First-principles data

* ZrP<sub>2</sub>S<sub>6</sub> (#43), -2.4% isotropic strain within the (100) plane: GGA-PBE computed band gap 2.07 eV
* ordered Cd<sub>0.5</sub>Hg<sub>0.5</sub>Te (#156), -3% [11-20] uniaxial strain, lateral dimensions fixed: PET-OMAD-S (machine-learned potential) minimum optical phonon frequency ω<sub>min</sub> at the Γ point (imaginary modes negative) 17.57 cm⁻¹
* rock-salt TiC (Fm-3m), at 8 GPa: GGA-PBEsol unit-cell parameter a 4.254 Å, crystal density 5.166 g/cm³, mean NN distance 2.127 Å, smallest first-neighbour distance of carbon 2.127 Å, longest C–neighbour distance in the first coordination sphere 2.127 Å, relative volume change -2.809 % [measured: TiC (Fm-3m) at ambient pressure: a = 4.32 Å; TiC (cubic fcc, Fm-3m) at ambient pressure: density 4.91 g/cm³]
* PbSnSeTe (#160): PET-OMAD-S (machine-learned potential) minimum optical phonon frequency ω<sub>min</sub> at the Γ point (imaginary modes negative) 39.27 cm⁻¹
* AgAuS (Cmcm): SevenNet-0 (machine-learned potential) V/N 22.1 Å³ per atom
* ordered PbZr<sub>0.5</sub>Ti<sub>0.5</sub>O<sub>3</sub> (#160): GGA-PBE crystal density 7.777 g/cm³, mean NN distance 2.067 Å, unit-cell parameter a 5.777 Å, length of lattice vector c 14.39 Å, shortest interatomic distance involving Pb 2.472 Å
* MgSnSe<sub>2</sub> (#123): GGA-PBEsol ΔE<sub>f</sub> -0.82 eV per atom
* HfZr<sub>4</sub>C<sub>2</sub>N<sub>3</sub> (#8): GGA-PBE ΔE<sub>f</sub> -1.46 eV per atom
* Ga<sub>2</sub>AlNSb<sub>2</sub> (#119): GGA-PBE computed band gap 0.00 eV
* rutile HfO2 (P42/mnm): GGA-PBEsol (remark: without LO-TO splitting) ω<sub>max</sub>(Γ) 799 cm⁻¹ [measured: HfO2 (P21/c): highest zone-centre phonon 773 cm⁻¹ (Raman scattering)]
* Sr<sub>3</sub>SnZr<sub>2</sub>O<sub>9</sub> (#65), under 12 GPa pressure: optB88-vdW computed band gap 4.09 eV
* CoFe (#65): GGA-PBE DOS at the Fermi level 0.837 states/eV per atom, average electron speed at the Fermi level 3.765 10⁵ m/s, spin polarization ratio near the Fermi energy -62.06 %, maximum local spin moment 2.618 μ_B, E − E(Imma) 25.43 meV/atom [measured: CoFe (Pm-3m): ordered moment 2.8 μB (for Fe, ordered alloy, approximate, neutron diffraction and magnetization)]
* TaNbO<sub>5</sub> (#11), +3.38% shear deformation between [010] and [100]: HSE06@PBE computed minimum direct band gap 4.781 eV
* Pb₃ZrHfSnO₉ (Pm): rSCAN hole effective mass (harmonic mean over directions) 0.774 mₑ
* ordered Si<sub>0.5</sub>Ge<sub>0.5</sub> (#187), -1.6% isotropic strain within the (0001) plane: GFN1-xTB (tight binding) strain energy 6.271 meV/atom, average in-plane stress (σ<sub>xx</sub> + σ<sub>yy</sub>)/2 (tensile > 0) -2.762 GPa
* VTeF<sub>2</sub> (#123): GGA-PBEsol (remark: not the ground state) ΔE<sub>f</sub> -1.77 eV per atom
* VC (#225), at the lattice parameters of TiC: DFT-LDA electronic DOS in a window of about ±0.2 eV centered on the Fermi energy 0.637 states/eV per atom, average electron speed at the Fermi level 4.240 10⁵ m/s
* PdRu<sub>3</sub> (#221): r2SCAN meta-GGA V/N 13.8 Å³ per atom
* monoclinic InSe (#12), +1.5% [010] uniaxial strain: PBE+D3(BJ) unit-cell parameter a 11.88 Å, b 4.202 Å, length of lattice vector c 4.446 Å, crystal density 6.194 g/cm³, mean NN distance 2.685 Å, smallest first-neighbour distance of selenium 2.685 Å [measured: unstrained InSe (phase not stated): density 5.55 g/cm³]
* Mg<sub>2</sub>Ir<sub>5</sub>CoB<sub>2</sub> (#127): GGA-PBE ΔE<sub>f</sub> -0.37 eV per atom
* ordered Zr<sub>0.5</sub>Ti<sub>0.5</sub>O<sub>2</sub> (#115): WC (remark: doubtful: it includes the strain energy of another functional's geometry) ΔE<sub>f</sub> -3.28 eV per atom [measured: ZrTiO4 (Pbcn): formation enthalpy -2024.1 kJ/mol, or -3.4964 eV/atom (298 K)]
* MnFeNi (#107): r2SCAN meta-GGA magnetic moment per atom 0.00 μ_B/atom
* Fe<sub>5</sub>Co<sub>4</sub>Ni (#123), -1% isotropic strain within the (001) plane: GGA-PBEsol electronic DOS in a window of about ±0.2 eV centered on the Fermi energy 0.966 states/eV per atom, spin polarization ratio near the Fermi energy -69.45 %, maximum local spin moment 2.709 μ_B, strain energy 1.124 meV/atom, average in-plane stress (σ<sub>xx</sub> + σ<sub>yy</sub>)/2 (tensile > 0) -1.478 GPa
* Sc2Ta2Al3 (P6/mmm): r2SCAN meta-GGA (remark: doubtful: it includes the strain energy of another functional's geometry) ΔE<sub>f</sub> -0.38 eV per atom